- B2CrO6Sc (R-3, no. 148): r2SCAN+U (remark: the magnetic order is undecided) magnetic moment 0.3 μB/atom
- ordered Zr0.5Ti0.5Zn (P4/mmm, no. 123): r2SCAN meta-GGA G 57 GPa, E-modulus 148 GPa
- Tb2Fe3Al intermetallic (P2_1, no. 4): r2SCAN meta-GGA (remark: 4f moments left out) magnetic moment 0.0 μB/atom
- silver zinc gallium sulfide (AgZn3GaS5) (P1, no. 1), (01-1) surface: r2SCAN meta-GGA surface energy σ 0.5 J/m^2
- calcium molybdenum nitride (Ca5Mo2N7) (P-1, no. 2): r2SCAN meta-GGA static relative permittivity 14
- rubidium telluride (Rb2Te3) (Pnma, no. 62): AMSET without the carriers' screening of phonons (r2SCAN's bands fitted to HSE06's, with spin-orbit coupling) fraction of electron scattering due to polar phonons in the pure crystal at 600 K 89 %, ratio of the maximum n-type power factor along the best axis to the worst-axis power factor at the same carrier concentration (AMSET, 600 K) 577.1, (S²σ)_max along the best-performing axis (n-type, T = 600 K, AMSET) 28.6 μW/(cm K²), σ (AMSET, ne = 10¹⁹ cm⁻³, T = 600 K) 11 S/cm, AMSET carrier mobility at an n-type doping level of 10¹⁹ cm⁻³ and T = 600 K 7 cm²/(V s)
- Pt2InBi intermetallic (P-6m2, no. 187): r2SCAN meta-GGA compression modulus 126 GPa
- Cu3SbSe4 (I-42m), temperature: 300: r2SCAN+rVV10 four-phonon scattering fraction for heat-carrying modes at 300 K from the Boltzmann transport equation with r2SCAN 15.3 %, cutoff MFP giving half of the total lattice thermal conductivity at 300 K by the BTE with the r2SCAN meta-GGA 77.2 nm
- BrCs2O2 (C2/m, no. 12): r2SCAN meta-GGA O EFG Vzz -24.82 10²¹ V/m², field-gradient asymmetry (Vxx − Vyy)/Vzz at the O nucleus 0.86, ¹⁷O quadrupolar coupling constant 15.37 MHz
- barium yttrium copper sulfide (BaYCuS3) (Cmcm, no. 63): DD-RSH-CAM with spin-orbit coupling calculated DD-RSH-CAM minimum direct gap minus fundamental gap 0.29 eV
- manganese vanadium oxide (MnVO4) (C2/c, no. 15): r2SCANh E_form -2.4 eV per atom
- rubidium copper oxide (Rb3CuO2) (P2_1/c, no. 14): HSE06 hybrid DFT E_form -1.0 eV per atom
- lithium cadmium oxide (Li2Cd2O3) (R-3m, no. 166): r2SCAN meta-GGA density 6.21 g/cm³, ΔE vs. competing phases 0 meV per atom, cohesive energy per atom 3.54 eV per atom
- holmium manganese germanide (HoMnGe) (Pnma, no. 62): r2SCAN meta-GGA volume 20 A^3/atom; vs measured: volume = 19.36 Å³/atom (diffraction)
- K4MgI6 (Im-3m): r2SCAN+rVV10 compression modulus 12 GPa
- lead selenide (PbSe) (Cmcm, no. 63): HSE06 with spin-orbit coupling signed inversion gap at the HSE06 level (positive if normal, negative if inverted) 1.84 eV, SOC-included electronic gap at the HSE06 level 0.77 eV
- Sc3Bi2Se (P-3m1): r2SCAN meta-GGA ωp,mid/ωp,max (principal values) 1, flat-surface solar absorptance 55 %, light transmittance τv of a layer of thickness 10 nm under daylight illumination 32 %, plasmonic FOM (−Re ε/Im ε) at 633 nm 0.00, spectral reflectance at 633 nm 45 %, reflectance difference between polarizations at 633 nm 4 points
- ThPd5Ag2 (I4/mmm): r2SCAN meta-GGA G 47 GPa, E-modulus 127 GPa
- B2BaHfO6 (R-3c, no. 167): DFT (PBEsol) calculated smallest direct band-gap energy Eg,dir 4.81 eV
- Co5Ni intermetallic (P-62m, no. 189): r2SCAN meta-GGA density 9.23 g/cm³, ΔE vs. competing phases 23 meV per atom, cohesive energy per atom 4.71 eV per atom, DOS at EF 0.84 per eV per atom
- TaO(PO4) (Pnma): HSE06 hybrid DFT calculated bandgap energy 4.6 eV
- strontium indium nitride (Sr7In3N2) (Cmmm, no. 65), wavelength: 555, thickness: 200: PBEsol, from the optical spectrum intraband plasma energy ħω_p 2.43 eV
- Ga4GeSb2Te (I-4, no. 82), temperature: 300: r2SCAN meta-GGA lattice thermal conductivity along the c axis at 300 K (BTE, r2SCAN) 11.89 W/(m K)
- Cd4ZnO5 (Cmc21), temperature: 300: HSE06 hybrid DFT κL,c (300 K, BTE, HSE06) 11.19 W/(m K)
- ordered AgInSe0.5S1.5 (C2, no. 5), (001) surface: r2SCAN meta-GGA surface energy σ 0.4 J/m^2
- zinc indium gallium oxide (ZnInGaO4) (R3m, no. 160): strained cells' levels (r2SCAN, without spin-orbit coupling) electron DP constant 5.9 eV
- Be2C (Fm-3m): r2SCAN+rVV10 E_form -0.3 eV per atom; vs measured: formation enthalpy = -117.2 kJ/mol (298 K)
- aluminum iridium oxide (Al2IrO6) (P4_2/mnm, no. 136): r2SCAN meta-GGA maximum local moment m_max 0.34 μ_B, magnetization 0.00 T, magnetic energy difference ΔE = E_other − EFM (lowest-energy other order) -13 meV per magnetic atom
- ISb2Te (R-3m, no. 166): r2SCAN+rVV10 G 13 GPa, E-modulus 34 GPa
- InSbS4 (P2/m): HSEsol magnetic moment 0.0 μB/atom
- scandium hafnium selenide (Sc2HfSe4) (Cmmm, no. 65): r2SCAN meta-GGA calculated bandgap energy 0.0 eV
- calcium copper oxide (CaCuO2) (P4/mmm, no. 123): r2SCAN+U maximum local moment m_max 0.55 μ_B, magnetization 0.00 T; vs measured: ordered moment = 0.51 μB (for Cu)